DFT results

Crystal & Space group & Case & experiment & Theory & Remark & Cell volume per atom [Å³/atom] \\
\hline
wurtzite CdSe & - & - & volume = 28.05 Å³/atom (diffraction) & GGA-PBE & - & 29.9 \\
ceria (CeO$_{2}$) & No. 225 & under biaxial strain of +1.5% in the (001) plane & unstrained CeO2 (Fm-3m): volume = 13.20 Å³/atom (diffraction) & GGA-PBEsol & - & 13.4 \\
CuZn & No. 194 & - & CuZn (Pm-3m): volume = 12.77 Å³/atom (diffraction) & rev-vdW-DF2 & - & 12.9 \\
CsCl-type ZnY & - & ε_[001] = -1.5%, uniaxial & unstrained ZnY (Pm-3m): volume = 22.56 Å³/atom (diffraction) & DFT-LDA & - & 20.8 \\
NaTl-type ZnLi & - & - & volume = 15.14 Å³/atom (diffraction) & optB86b-vdW & - & 14.4 \\
RuSe$_{2}$ & No. 136 & - & RuSe2 (Pa-3): volume = 17.41 Å³/atom (diffraction) & r²SCAN+D3(BJ) & - & 20.0 \\
cubic BaF$_{2}$ & - & - & volume = 19.86 Å³/atom (diffraction) & r²SCAN+rVV10 & - & 19.5 \\
LiNiH2 & P4/mmm & - & - & PET-OMAD-S (machine-learned potential) & - & 6.1 \\
zinc-blende BeSe & No. 216 & - & - & PET-OMAD-S (machine-learned potential) & - & 16.9 \\
GaPdLi$_{2}$ & No. 216 & - & - & rev-vdW-DF2 & - & 14.1 \\
zinc-blende InP & F-43m & - & volume = 25.03 Å³/atom (diffraction) & BLYP & - & 28.5 \\
NiAsSe & P213 & - & volume = 16.66 Å³/atom (diffraction) & PET-OMAD-S (machine-learned potential) & - & 16.1 \\
α-YC$_{2}$ & - & P = 3 GPa & YC2 (I4/mmm) at ambient pressure: volume = 13.95 Å³/atom (diffraction) & GGA-PBEsol & - & 13.1 \\
tetragonal PtS & - & - & volume = 18.36 Å³/atom (diffraction) & GFN1-xTB (tight binding) & doubtful: it relaxed to a cell whose proportions differ from the given one's by over 8% & 18.6 \\
RuP2 & Immm & - & RuP2 (Pnnm): volume = 14.42 Å³/atom (diffraction) & GGA-PBEsol & - & 14.6 \\
Sc2NiPd & Fm-3m & - & - & GGA-PBEsol & - & 16.4 \\